Calculations on tetragonal Fe13Mn3 (space group P4/mmm) with PBEsol yield an a of 5.577 Å, a c of 5.530 Å, a D_calc of 8.599 g/cm^3, a mean nearest-neighbour (NN) spacing of 2.405 Å, a shortest bond length from Fe to its first coordination sphere of 2.401 Å and a d_max from Fe to its first coordination shell of 2.415 Å.

With PBEsol, we obtain for MoGeSi (space group Cmcm) (+1% biaxial strain in the (010) plane) (remark: doubtful) a DOS within ~0.2 eV of EF of 0.133 states/eV per atom.

With PBEsol, we obtain for orthorhombic NbMoO5 (space group Amm2) (+2.4% (001) biaxial strain, out-of-plane dimension fixed) a magnetic moment per atom of 0.1 μ_B/atom.

With PW91, we obtain for hexagonal ordered Hf0.5Ti0.5N (space group P-6m2) (remark: doubtful) a Fermi velocity averaged over the Fermi surface of 4.005 10⁵ m/s.

With LDA, we obtain for ε-gallium monotelluride an energy relative to the P63/mmc phase of -0.59 meV atom⁻¹.

With PBE, we obtain for Er3SmFe8As8 (space group P4/mmm) a formation enthalpy of -0.6 eV atom⁻¹.

With LDA, we obtain for orthorhombic WPbO4 (space group Pnna) an atomic volume of 13 Å^3/atom. Measurements on WPbO4 (I41/a) find a volume of 15.04 Å³/atom (290 K, diffraction).

With PBE, we obtain for trigonal ordered Cd0.5Hg0.5Te (space group P3m1) an a of 4.691 Å, a c of 7.687 Å, a D_calc of 6.441 g/cm^3 and a mean nearest-neighbour (NN) spacing of 2.874 Å.

Calculations on Ge3Si5 (space group R3m) (on the lattice of Sn3Si5) with PBE yield a mean nearest-neighbour (NN) spacing of 2.532 Å and a mean distance d_avg of the 4 nearest atoms from the Ge site of 2.589 Å.

With MACE-MPA-0 (machine-learned potential), we obtain for YScO3 (space group Pmm2) an atomic volume of 14 Å^3/atom.

Calculations on rhombohedral GaAlAsSb (space group R3m) with HSE06@PBE yield a calculated band gap of 1.0 eV.

With rigid-ion Morse (force field), we obtain for BaSrTi2O6 (space group P4mm) (+2.4% uniaxial strain along [100]) (remark: without LO-TO splitting) a highest-frequency Γ mode without LO–TO splitting of 694 cm-1.

With HSE06@PBE, we obtain for a nanosheet of GeSb2Te4 (GST-124) (uniaxially strained by +1% along a shortest lattice vector) an IP of 5.2 eV.

Calculations on trigonal ordered Ga0.5Al0.5N (space group P3m1) with PET-OMat-S (machine-learned potential) (remark: without LO-TO splitting) yield a highest-frequency Γ mode without LO–TO splitting of 688 cm-1.

Calculations on wurtzite zinc monosulfide (space group P63mc) (from an initial WZ structure) with PBE yield a calculated Eg (direct) of 2.078 eV. Experiment gives it a band gap of 3.91 eV (2H, 2 K, gap at Gamma).

With WC, we obtain for tetragonal Ta6PtPd (space group P4/mmm) a DOS within ~0.2 eV of EF of 0.948 states/eV per atom.